Calculated properties

Formula; Space group; Case; Theory; Remark; Result; measured
Ti2NbCo3; Imma; -; DFT (PBEsol); without LO-TO splitting; highest optical phonon frequency at Γ 318 cm^-1; -
NiAu4Zn3(110); P4/mmm; film thickness 11.1 Å; hybrid DFT (HSE06); -; theoretical band gap E_g 0.0 eV; -
In15Ga9Te12As2Se10; Cm; far pair; rVV10; doubtful; "net spin magnetisation per cell 0.411 μ_B; maximum local spin moment 0.038 μ_B"; -
NbPt6Ni2; -; film, in (100) orientation,, thickness ≈ 11 Å, indices referred to the ordered cell, Au substituted for the outermost Pt; hybrid DFT (HSE06); -; work function φ 4.8 eV; -
MgIrPtZn; F-43m; -; r2SCAN+D3(BJ); -; density of states N(E) averaged over approximately E_F ± 0.4 eV 0.269 states/eV per atom; -
HfTeHI; R3m; isolated sheet, N = 2 layers; TASK; -; electron band mass 1.37 m_0; -
MnAuCu6; P-6m2; -; DFT (r2SCAN); not the ground state; "cell parameter a 5.257 Å; unit-cell parameter c 4.258 Å"; -
Ga2AlNP2(100); I-4m2; film thickness 7.3 Å; hybrid DFT (HSE06); -; ionization potential 5.6 eV; -
Hf2N2O; I4/mmm; -; TPSSh; -; theoretical band gap E_g 2.7 eV; -
BaMgH4; Cmcm; (110) surface, 7.9 Å film; DFT (PBEsol); -; ionization potential 3.3 eV; -
Ag2TeI4(101); I4/m; film thickness 11.0 Å; hybrid DFT (HSE06); -; theoretical lowest direct band-gap energy E_dir 2.536 eV; -
ZrIr; P2_1/m; V_Ir^{×} center (11-fold site), periodic cell with 32 atoms; DFT (r2SCAN); -; "avg. 1NN radial relaxation around the defect (+ outward, − inward) 0.007 Å; largest displacement of a host atom 0.176 Å"; -
Ta11Nb; Cmmm; -; SevenNet-l3i5 (machine-learned potential); -; frequency of the lowest Γ-point optical mode (negative values denote imaginary frequencies) 67.16 cm^-1; -
La2MoO6; P2_1/c; He_i^{×} center, periodic cell with 36 atoms; hybrid DFT (HSE06); -; "theoretical maximum gap around the Fermi energy 3.942 eV; theoretical E_LUMO − E_HOMO 3.942 eV"; undoped La2MoO6 (I-42m): band gap = 3.65 eV (powder, absorption edge from reflection spectrum)
wurtzite ZnTe; P6_3mc; P_Te center, 1 in every 18 substituted; hybrid DFT (HSE06); -; "theoretical maximum gap around the Fermi energy 2.251 eV; theoretical E_LUMO − E_HOMO 0.000 eV"; ZnTe (P63mc): band gap = 2.3 eV (nanostructure, micro-photoluminescence of single nanowires at room temperature)
K2Te5; C2/m; Sb_Te center (4-fold site), 1 in every 20 substituted; PBEsol0; doubtful; "theoretical maximum gap around the Fermi energy 0.682 eV; theoretical E_LUMO − E_HOMO 0.682 eV; net spin magnetisation per cell 1 μ_B"; -
RhPd3; Pm-3m; neutral Rh vacancy, 32-atom cell, Rh-rich; hybrid DFT (HSE06); doubtful: it includes the strain energy of another functional's geometry; formation energy 1.1 eV; -
Hf2SiAsTe2; -; Hf_Te^{×} center in a sheet, periodic cell with 54 atoms; DFT (r2SCAN); -; "separation of the outermost nuclei along the surface normal 6.980 Å; avg. 1NN radial relaxation around the defect (+ outward, − inward) 0.011 Å; largest displacement of a host atom 0.170 Å"; -
Ni3N; P6_322; V_Ni^{×} center, periodic cell with 24 atoms; DFT (PBEsol); -; density of states N(E) averaged over approximately E_F ± 0.4 eV 0.704 states/eV per atom; -
AgCu2MnSe4; I-42m; Ni_Mn center, 1 in every 4 substituted; DFT (PBEsol); -; "density of states N(E) averaged over approximately E_F ± 0.4 eV 0.599 states/eV per atom; spin polarization ratio near the Fermi energy 24.58 %; net spin magnetisation per cell 7.151 μ_B; maximum local spin moment 2.862 μ_B"; -
TaRuB; Pmma; V_Ta^{×} center (11-fold site), 36-atom host supercell, chemical potentials taken from the elemental phases; r2SCAN+SOC; doubtful: it includes the strain energy of another functional's geometry; formation energy 3.5 eV; -
TmAl3B4O12; R32; N_O center (site 1 of 3), 1 in every 24 substituted; DFT (PBEsol); -; "net spin magnetisation per cell 5 μ_B; maximum local spin moment 1.821 μ_B"; -
CoPtGe2; P2_1/m; Au_Co center, 1 in every 8 substituted; r2SCAN+rVV10; -; substitutional energy 1.1 eV; -
V4InC2Sb; P-6m2; W_V center (site 2 of 2), 1 in every 16 substituted; DFT-LDA; -; density of states N(E) averaged over approximately E_F ± 0.4 eV 0.801 states/eV per atom; -